SmAsO4 (I41/a), +1.6% biaxial strain in the (001) plane, other dimensions held by DFT-PBEsol → magnetic moment per atom 0.83 μ_B/atom
MnCu4S5 (I-4), +2% biaxial strain in the (001) plane by DFT-PBEsol (remark: doubtful: the smearing may have much effect on the result) → magnetic moment per atom 0.11 μ_B/atom
MnPdP (P4/nmm) by DFT-PBEsol → magnetic moment per atom 0.72 μ_B/atom
Fe4CoGa2 (R-3m) by WC → magnetic moment per atom 1.22 μ_B/atom
LiNi2 (Pnma), on the lattice of MgNi2 by DFT (r2SCAN) → magnetic moment per atom 0.36 μ_B/atom
MnNi6Ga (P4/mmm), -0.8% uniaxial strain along [001] by rMS-RPBEl → magnetic moment per atom 0.76 μ_B/atom
Mn2HgC (R-3m) by AM05 → magnetic moment per atom 1.13 μ_B/atom
UPd2Ge2 (I4/mmm) by DFT (LDA) → magnetic moment per atom 0.00 μ_B/atom
HgMn3Se3Te (P3m1), spins alternating (11-20) planes by r2SCAN+rVV10 → magnetic moment per atom 0.00 μ_B/atom
CoPd (Pmma), +1.5% biaxial strain in the (001) plane by DFT-PBEsol → magnetic moment per atom 1.12 μ_B/atom [experiment: unstrained CoPd (Fm-3m): saturation moment per atom = 1.16 μB (extrapolated to 0 K and infinite field, magnetic induction)]
FeRh4AuGa2 (P4/mmm), -3% biaxial strain in the (001) plane by hybrid DFT (HSE06) → magnetic moment per atom 0.58 μ_B/atom
PtFe4Ni3 (C2) by DFT-PBEsol → magnetic moment per atom 1.59 μ_B/atom
PdNi3 (C2/m), spins ferromagnetic by DFT (LDA) → magnetic moment per atom 0.55 μ_B/atom [experiment: Ni0.75Pd0.25 (alloy, Fm-3m): saturation moment per atom = 0.59 μB]
Ba2CoAu (R3m) by DFT (LDA) → magnetic moment per atom 0.26 μ_B/atom
Ca2RhZnO6 (C2/m), at 5 GPa by LAK → magnetic moment per atom 0.30 μ_B/atom
SrMnAs (P4/nmm), at 4.5 GPa by DFT (r2SCAN) (remark: doubtful: the cell isn't fully relaxed) → magnetic moment per atom 0.96 μ_B/atom
calcite-type manganese carbonate, -1% uniaxial strain along [0001] by mBJ → magnetic moment per atom 0.00 μ_B/atom
Co2Pd3Fe (Pmm2), -0.5% uniaxial strain along [001] by AM05 → magnetic moment per atom 1.24 μ_B/atom
CsFeF6 (R-3) by WC → magnetic moment per atom 0.38 μ_B/atom
FeRu7 (Fm-3m) by DFT-PBEsol → magnetic moment per atom 0.17 μ_B/atom
HoNiBi (F-43m) by LDA+U → magnetic moment per atom 1.17 μ_B/atom
Cu4Ni2SiGeO10 (Cm), +0.75% uniaxial strain along [001] by hybrid DFT (HSE06) → magnetic moment per atom 0.44 μ_B/atom
Co5Pd (P-3m1) by BLYP → magnetic moment per atom 1.46 μ_B/atom
MgMnGe (P4/nmm) by WC → magnetic moment per atom 0.66 μ_B/atom